* UMnAl2 (space group Cmcm): r2SCAN volume 17.2 Å³/atom
* orthorhombic GdNaCs2Sb2 (space group Ibam): r²SCAN+rVV10 volume 41.7 Å³/atom
* CaBe2Ge2-type Co2ThP2: r2SCAN volume 14.7 Å³/atom
* hexagonal PdScAs (space group P-62m): r2SCAN volume 17.1 Å³/atom
* langbeinite K2Ni2S3O12: r²SCAN+U volume 12.6 Å³/atom; vs observed: volume 12.55 Å³/atom (diffraction)
* Rh5Pd2Pt5 (space group C2/m): r2SCAN volume 14.7 Å³/atom
* tetragonal ordered Hf0.5Zr0.5NbSn (space group I4mm): r2SCAN volume 21.1 Å³/atom
* Pd3AuO6 (space group Cmmm): r2SCAN volume 11.7 Å³/atom
* tetragonal PrLaO2Br2 (space group P4mm): r²SCAN+rVV10 volume 20.9 Å³/atom
* TiBi (space group P63/mmc): r2SCAN volume 24.0 Å³/atom
* hexagonal AlNiHf (space group P-62m): r2SCAN volume 15.4 Å³/atom
* cubic Al4ZrY (space group F-43m): r2SCAN volume 18.8 Å³/atom
* triclinic PuLi2NaCl8 (space group P-1): r²SCAN+U volume 26.9 Å³/atom
* ZnFeO3 (space group P-1): r²SCAN+U volume 10.1 Å³/atom
* cubic La3RbF10 (space group Fm-3m): r2SCAN volume 16.8 Å³/atom
* delta-InNi (space group Pm-3m): r2SCAN volume 15.1 Å³/atom
* triclinic CuCe2Br8 (space group P1): r²SCAN+rVV10 volume 30.1 Å³/atom
* trigonal CrPdLaO6 (space group P-31c): r2SCAN volume 12.8 Å³/atom
* rhombohedral TlK2SbCl6 (space group R3): r²SCAN+rVV10 volume 32.4 Å³/atom
* orthorhombic AuRuNb (space group Cmcm): r2SCAN volume 16.3 Å³/atom
* K3HgI3 (space group R-3): r²SCAN+rVV10 volume 46.5 Å³/atom
* monoclinic Mg8La5Si8 (space group C2/m): r2SCAN volume 23.8 Å³/atom
* monoclinic C5H8N2O4S (space group P2_1/c): r²SCAN+rVV10 volume 9.2 Å³/atom; vs observed: volume 9.71 Å³/atom (120 K, diffraction)
* orthorhombic NpZnCsTe3 (space group Cmcm): r²SCAN+rVV10 volume 37.0 Å³/atom